Simulation summary

tetragonal CsAuBr₃ perovskite (I4/mmm); HSEsol; formation energy per atom: -0.98 eV atom⁻¹
YAl₃C₃ (P6₃/mmc); r²SCAN+D3; theoretical direct band gap: 1.21 eV
NaCrTc2O6 (R3); r²SCAN+U; highest magnetic moment on any atom: 2.36 Bohr magnetons; ferromagnetic stabilization energy relative to the lowest competing magnetic order: -139.3 meV per magnetic atom
Ag2CO3 (P3); PBE+D3; formation energy per atom: -0.70 eV atom⁻¹; vs measured: Ag2CO3 (P21/m): formation enthalpy = -505.8 kJ/mol, or -0.8737 eV/atom (powder, 298 K, standard thermochemical value)
K2HgIBr3 (P21); r²SCAN+rVV10; bulk modulus B: 13 GPa
DyNiGa (Pnma); DFT-PBE; bulk modulus B: 93 GPa
CaCdSn (P6̄2m); r²SCAN+rVV10; atomic volume: 26.0 Å3/atom
CrTiS2 (P63/mmc); DFT (r2SCAN); highest magnetic moment on any atom: 3.30 Bohr magnetons; saturation magnetization: 0.00 T; absolute value of the spin polarization at EF: 0.0 %; ferromagnetic stabilization energy relative to the lowest competing magnetic order: -36.9 meV per magnetic atom